Computed values

| Crystal | Space group | Method | Remark | Result | experiment |
|---|---|---|---|---|---|
| ScAl3N4 | Amm2 | r²SCAN | - | κph,a (300 K, r2SCAN BTE) 117.45 W/(m·K); component of the lattice thermal conductivity tensor along b at 300 K (DFT-r2SCAN, BTE) 71.94 W/(m·K); κL along c at 300 K (r2SCAN-BTE) 70.24 W/(m·K); phonon mean free path at 50% cumulative lattice thermal conductivity at 300 K (BTE, r2SCAN) 88.1 nm; isotopically pure average lattice thermal conductivity at 300 K (r2SCAN, BTE) 86.60 W/(m·K); proportion of heat-carrying phonon scattering due to four-phonon interactions in an r2SCAN BTE calculation at 300 K 2.0 % | - |
| In2O(PO4) | P-1 | r²SCAN+rVV10 | - | κph,a (300 K, r2SCAN BTE) 4.29 W/(m·K); component of the lattice thermal conductivity tensor along b at 300 K (DFT-r2SCAN, BTE) 4.96 W/(m·K); κL along c at 300 K (r2SCAN-BTE) 3.63 W/(m·K); phonon mean free path at 50% cumulative lattice thermal conductivity at 300 K (BTE, r2SCAN) 39.7 nm; isotopically pure average lattice thermal conductivity at 300 K (r2SCAN, BTE) 4.29 W/(m·K); proportion of heat-carrying phonon scattering due to four-phonon interactions in an r2SCAN BTE calculation at 300 K 7.6 % | - |
| Sc6NpO12 | R-3 | r²SCAN | without scattering by spins | κph,a (300 K, r2SCAN BTE) 5.99 W/(m·K); component of the lattice thermal conductivity tensor along b at 300 K (DFT-r2SCAN, BTE) 5.99 W/(m·K); κL along c at 300 K (r2SCAN-BTE) 7.25 W/(m·K); isotopically pure average lattice thermal conductivity at 300 K (r2SCAN, BTE) 6.41 W/(m·K); phonon thermal conductivity κph in the direction where it is highest, from the Boltzmann equation with r2SCAN at 300 K 7.25 W/(m·K) | - |
| CdInSbTe | R3m | r²SCAN+rVV10 | - | κph,a (300 K, r2SCAN BTE) 5.42 W/(m·K); component of the lattice thermal conductivity tensor along b at 300 K (DFT-r2SCAN, BTE) 5.42 W/(m·K); κL along c at 300 K (r2SCAN-BTE) 5.07 W/(m·K); phonon mean free path at 50% cumulative lattice thermal conductivity at 300 K (BTE, r2SCAN) 106.7 nm; isotopically pure average lattice thermal conductivity at 300 K (r2SCAN, BTE) 5.36 W/(m·K); proportion of heat-carrying phonon scattering due to four-phonon interactions in an r2SCAN BTE calculation at 300 K 26.0 % | - |
| delafossite CuGaO2 | R-3m | r²SCAN | - | κph,a (300 K, r2SCAN BTE) 23.43 W/(m·K); component of the lattice thermal conductivity tensor along b at 300 K (DFT-r2SCAN, BTE) 23.43 W/(m·K); κL along c at 300 K (r2SCAN-BTE) 42.21 W/(m·K); phonon mean free path at 50% cumulative lattice thermal conductivity at 300 K (BTE, r2SCAN) 126.3 nm; isotopically pure average lattice thermal conductivity at 300 K (r2SCAN, BTE) 30.21 W/(m·K); proportion of heat-carrying phonon scattering due to four-phonon interactions in an r2SCAN BTE calculation at 300 K 14.7 % | - |
| ZnBe2Te3 | Cc | r²SCAN+rVV10 | - | κph,a (300 K, r2SCAN BTE) 18.94 W/(m·K); component of the lattice thermal conductivity tensor along b at 300 K (DFT-r2SCAN, BTE) 16.70 W/(m·K); κL along c at 300 K (r2SCAN-BTE) 18.71 W/(m·K); phonon mean free path at 50% cumulative lattice thermal conductivity at 300 K (BTE, r2SCAN) 236.6 nm; isotopically pure average lattice thermal conductivity at 300 K (r2SCAN, BTE) 19.68 W/(m·K); proportion of heat-carrying phonon scattering due to four-phonon interactions in an r2SCAN BTE calculation at 300 K 7.5 % | - |
| ilmenite NaSbO3 | R-3 | r²SCAN | - | κph,a (300 K, r2SCAN BTE) 12.01 W/(m·K); component of the lattice thermal conductivity tensor along b at 300 K (DFT-r2SCAN, BTE) 12.01 W/(m·K); κL along c at 300 K (r2SCAN-BTE) 3.12 W/(m·K); phonon mean free path at 50% cumulative lattice thermal conductivity at 300 K (BTE, r2SCAN) 40.8 nm; isotopically pure average lattice thermal conductivity at 300 K (r2SCAN, BTE) 9.07 W/(m·K); proportion of heat-carrying phonon scattering due to four-phonon interactions in an r2SCAN BTE calculation at 300 K 7.1 % | - |
| MgAl2O4 spinel | Fd-3m | r²SCAN | - | κph,a (300 K, r2SCAN BTE) 35.73 W/(m·K); component of the lattice thermal conductivity tensor along b at 300 K (DFT-r2SCAN, BTE) 35.73 W/(m·K); κL along c at 300 K (r2SCAN-BTE) 35.73 W/(m·K); phonon mean free path at 50% cumulative lattice thermal conductivity at 300 K (BTE, r2SCAN) 87.5 nm; isotopically pure average lattice thermal conductivity at 300 K (r2SCAN, BTE) 36.30 W/(m·K); proportion of heat-carrying phonon scattering due to four-phonon interactions in an r2SCAN BTE calculation at 300 K 3.0 % | thermal conductivity 19 W/(m K) (295 K), thermal conductivity 14.6 W/(m K) (spinel, 298 K) |